| Crystal | Space group | Case | Method | Remark | Volume [Å³/atom] | experimental value |
|---|---|---|---|---|---|---|
| TiMoC2 | R-3m | - | MACE-MPA-0 (machine-learned potential) | - | 10 | - |
| In5AlP6 | Pm | (001) biaxial strain, ε = -2% | PBE | - | 25 | - |
| O3-NaCoO2 | - | - | MACE-MPA-0+D3(BJ) (machine-learned potential) | - | 10 | - |
| TiAl2 | Cmmm | (001) biaxial strain, ε = +0.75% | PBEsol | - | 16 | unstrained TiAl2 (Cmmm): volume = 16.09 Å³/atom (diffraction) |
| TaNb2VO10 | Pm | under uniaxial strain of -2% in the [010] direction | PBEsol | - | 13 | - |
| GaGeInO4 | R3m | - | SevenNet-0 (machine-learned potential) | - | 14 | - |
| D022 TaAl3 | - | - | PET-MAD-S 1.6 (machine-learned potential) | - | 16 | volume = 15.75 Å³/atom (293 K, diffraction) |
| Mg10InPb | P-62m | - | PBE | - | 24 | - |
| KO4I | F-43m | - | PBE+D3 | - | 23 | KO4I (I41/a): volume = 17.49 Å³/atom (diffraction) |
| MnCoPd3Ni3 | P-4m2 | - | PBEsol | - | 12 | - |
| β-Si3N4 | - | initial symmetry P63/m | GFN1-xTB (tight binding) | - | 11 | volume = 10.39 Å³/atom (200 K, diffraction) |
| TaNb3N4 | C2/m | - | PBEsol | - | 11 | - |
| YAuO2 | P63/mmc | (0001) biaxial strain, ε = -1.5% | PBE | - | 16 | - |
| Si5C4Ge | R3m | - | LDA | doubtful: this method may have relaxed the cell to another structure than the given one | 12 | - |
| BaSrMo2O6 | P4/mmm | - | PBE | - | 13 | - |
| Ti4V3N7 | C2/m | under uniaxial strain of +2% in the [100] direction | PET-OMAD-S (machine-learned potential) | - | 9 | - |
| MgZnO2 | R-3m | under uniaxial strain of +2% in the [0001] direction | MACE-MPA-0 (machine-learned potential) | - | 10 | - |
| stannite Cu2CdSnS4 | I-42m | - | SevenNet-0 (machine-learned potential) | - | 22 | - |
| CrMn2Sn | Fm-3m | - | PBE | doubtful | 14 | - |
| LiH | Fm-3m | - | LDA | - | 7 | volume = 8.45 Å³/atom (diffraction) |
| Ru8CuAl7 | I4/mmm | (001) biaxial strain, ε = +1.5% | PBEsol | - | 13 | - |
| CuCrS2 | R-3m | - | PET-OMat-S (machine-learned potential) | - | 19 | CuCrS2 (R3m): volume = 16.35 Å³/atom (300 K, diffraction) |
| NaMgAs | P4/nmm | - | SevenNet-0 (machine-learned potential) | - | 23 | volume = 23.18 Å³/atom (diffraction) |
| InBi | Immm | under uniaxial strain of +1% in the [100] direction | MACE-MPA-0 (machine-learned potential) | - | 31 | unstrained InBi (P4/nmm): volume = 29.88 Å³/atom (diffraction) |
| TiAs | P63/mmc | (0001) biaxial strain, ε = -2% | PBE | - | 17 | - |
| Nb2CN | R-3m | under uniaxial strain of +0.8% in the [0001] direction | PBEsol | - | 11 | - |
| K2NiF4-type Sr2ZrO4 | - | under uniaxial strain of -0.8% in the [001] direction | PBEsol | - | 15 | - |
| ScIn3Ga2N6 | Cm | - | PBEsol | - | 14 | - |
| Os | P63/mmc | - | r2SCAN | - | 14 | volume = 13.99 Å³/atom (diffraction) |
| Ba3ZrSn2O9 | P4/mmm | (001) biaxial strain, ε = +2.4% | SevenNet-0 (machine-learned potential) | - | 15 | - |
| SnSiC2 | P3m1 | - | PBEsol | - | 14 | - |
| Co2SnSi | Imm2 | (100) biaxial strain, ε = -2% | PBE | - | 15 | - |